Calculated properties

We ran r2SCAN on tetragonal TaNb2WRu2 in No. 99 ((110) plane strained biaxially by +1.5%, remaining dimensions unchanged) and found that its average DOS within approximately ±0.2 eV of the Fermi level is 0.854 states/eV per atom, its total energy per atom referenced to zero strain is 11.84 meV atom⁻¹ and its average in-plane stress (tensile positive) is 7.877 GPa.
We ran PBEsol on Zn3Pt3Si2 in Pmmm and found that its average DOS within approximately ±0.2 eV of the Fermi level is 0.303 states/eV per atom.
We ran PBEsol on NiAs-type molybdenum mononitride and found that its average DOS within approximately ±0.2 eV of the Fermi level is 0.476 states/eV per atom and its mean Fermi speed is 6.852 10⁵ m/s.
When tetragonal MoW2N3 in No. 139 is calculated with r2SCAN, the average DOS within approximately ±0.2 eV of the Fermi level is 0.286 states/eV per atom.
We ran PBE on Sr2Pd2In in C2/c (+1.6% uniaxial strain along [001], other dimensions held) and found that its average DOS within approximately ±0.2 eV of the Fermi level is 0.448 states/eV per atom, its total energy per atom referenced to zero strain is 1.719 meV atom⁻¹ and its σ (uniaxial, tension positive) is 1.273 GPa.
We ran SCAN on orthorhombic HFeS2 in No. 63 (under an applied pressure of 9 GPa) (remark: doubtful) and found that its average DOS within approximately ±0.2 eV of the Fermi level is 0.597 states/eV per atom.
When orthorhombic Fe5Ni in No. 65 is calculated with PBEsol, the average DOS within approximately ±0.2 eV of the Fermi level is 1.042 states/eV per atom, the spin polarization ratio near the Fermi energy is 14.14 % and the maximum local spin moment is 2.342 μB.
When osbornite (titanium nitride) (biaxially strained by +1% in the (001) plane) is calculated with PBE, the average DOS within approximately ±0.2 eV of the Fermi level is 0.416 states/eV per atom and the mean Fermi speed is 7.130 10⁵ m/s.
We ran PW91 on ZrTiSi4 in Amm2 (+3% biaxial strain in the (001) plane, other dimensions held) and found that its average DOS within approximately ±0.2 eV of the Fermi level is 0.275 states/eV per atom.
We ran PBEsol on FeTe in P63/mmc (on the lattice of MnTe) and found that its average DOS within approximately ±0.2 eV of the Fermi level is 1.829 states/eV per atom and its maximum local spin moment is 3.062 μB. Experimentally, unstrained FeTe (P4/nmm) has an ordered moment of 2.3 μB (for Fe, approximate).
We ran LDA on B1 indium phosphide and found that its average DOS within approximately ±0.2 eV of the Fermi level is 0.515 states/eV per atom, its mean Fermi speed is 7.884 10⁵ m/s, its G_Hill is 39.56 GPa, its Young's modulus E in the Hill approximation is 103.3 GPa, its E − E_ZB is 175.8 meV atom⁻¹ and its Poisson's ratio ν_H in the Hill approximation is 0.306. Experiment gives InP (F-43m) a shear modulus of 34.3 GPa (isotropic average of measured elastic constants) and a Young's modulus of 95 GPa (polycrystal). Experiment gives InP (zincblende, F-43m) a Poisson's ratio of 0.369 (300 K, stress and strain within {111} plane; derived from measured elastic constants, ultrasonic wave velocity).
We ran PBE on orthorhombic Zr5Nb in No. 47 and found that its average DOS within approximately ±0.2 eV of the Fermi level is 1.470 states/eV per atom.